Simulation summary

Task: estimate the PBEsol result for monoclinic Al$_{2}$CrMn$_{3}$B$_{4}$ (Cm).
Answer: mixing enthalpy with respect to Cmmm Mn$_{2}$AlB$_{2}$ and Cmmm Cr$_{2}$AlB$_{2}$ 0.629 meV per atom, polycrystalline Poisson's ratio ν (Hill average) 0.211, longitudinal sound speed in the polycrystalline material 9.020 km/s, shear sound speed (polycrystalline) 5.462 km/s and θ$_{D}$ from the mean sound velocity 866.9 K

Task: estimate the PBE0-1/3+SOC result for tetragonal ordered Mg$_{0.2}$Zn$_{0.8}$O (I$\bar{4}$m2).
Answer: calculated E$_{g}$ (direct) 4.339 eV
In the lab, Mg0.2Zn0.8O (alloy, Fm-3m) shows a smallest direct gap of 4.73 eV (film, abstract says band gap).

Q: What does LDA give for Cu2ZnSnS4 (I-42m) (+3% uniaxial strain along [100], other dimensions held)?
A: The E$_{strained}$ − E$_{unstrained}$ is 5.700 meV per atom and the axial stress under uniaxial loading (tensile positive) is 3.194 GPa.

Q: What does rev-vdW-DF2 give for monoclinic ordered Sn$_{0.5}$Ge$_{0.5}$S$_{0.25}$Se$_{0.75}$ (Pm)?
A: The volume is 25.9 Å3/atom.